DFT results

## SrI2 [Pbca]
HSE06 results
lattice constant a: 8.003 Å
lattice constant b: 15.60 Å
lattice constant c: 8.267 Å
expt.: a = 7.9, b = 15.22, c = 8.22 Å (diffraction, on the paper's own axes)

## tetragonal K2NaIrCl6 [No. 87], F-for-Cl substitution (2-fold site), 1/18 substitution
r2SCAN results
lattice constant a: 6.982 Å
lattice constant c: 10.09 Å
mean distance from the doped site to its nearest neighbour: 2.067 Å
change in volume per atom: -1.755 %

## Ga8Te3Se4S [Pm]
HSE06+D3(BJ) results
calculated widest gap near the Fermi level: 1.431 eV
calculated gap between filled and empty levels: 1.431 eV

## tetragonal CaNi4Si2 [No. 136], (001) surface plane, 7.2 Å slab
r2SCAN results
surface energy: 1.96 J/m2